Simulation summary

Formula & Symmetry & Case & Theory & IP [eV] & lab value \\
\hline
LaAuO & P4/nmm & (101) slab, 3.5 Å film & HSE12s & 3.84 & - \\
La$_3$CuO$_6$ & P2/m & (110) slab, 9.5 Å film & r²SCAN & 5.31 & - \\
MgCN$_2$ & R$\bar{3}$m & (11$\bar{2}$0) slab, 4.9 Å film & r²SCAN & 5.26 & - \\
TiCl2 & - & sheet & LDA & 4.50 & - \\
BaCuBiTe$_3$ & P2$_1$/m & (010) slab, 13.2 Å film & GGA-PBEsol & 4.41 & - \\
Ca$_3$Ag$_2$F$_8$ & P2/m & (100) slab, 6.7 Å film & r²SCAN & 6.10 & - \\
SnPt$_2$O$_6$ & - & isolated sheet & sX-LDA & 9.08 & - \\
EuI$_2$ & Pbca & (010) slab, 14.8 Å film & HSE & 6.21 & - \\
Bi$_2$S$_3$ & R$\bar{3}$c & (0001) slab, 9.3 Å film & r2SCAN+D4 & 4.89 & - \\
ZrO2 & - & (110) film, about 7 Å thick & mBEEF & 6.21 & - \\
ordered Ga$_{0.6}$Al$_{0.4}$P$_{0.6}$Sb$_{0.4}$ & R3m & (11$\bar{2}$0) slab, 8.1 Å film & optPBE-vdW & 5.18 & - \\
Sn$_3$Ge$_2$Si & I$\bar{4}$m2 & (100) slab, 8.6 Å film, hydrogen-capped & HSE & 4.82 & - \\
CsPbI3 & Cmcm & (110) surface, 9.0 Å film & r²SCAN & 5.86 & CsPbI3 (orthorhombic perovskite, Pnma): ionisation energy 6.25 eV (film, UPS with fitted band onset) \\
ordered PbSe$_{0.75}$Te$_{0.25}$ & Imm2 & (100) slab, 6.2 Å film & r²SCAN & 4.50 & - \\
KInO$_2$ & P6$_3$/mmc & (11$\bar{2}$0) slab, 6.6 Å film & GGA-PBEsol & 4.34 & - \\
ordered Sb$_2$S$_{1.5}$Te$_{1.5}$ & P2/m & isolated sheet, 1 layer & TPSS & 4.96 & - \\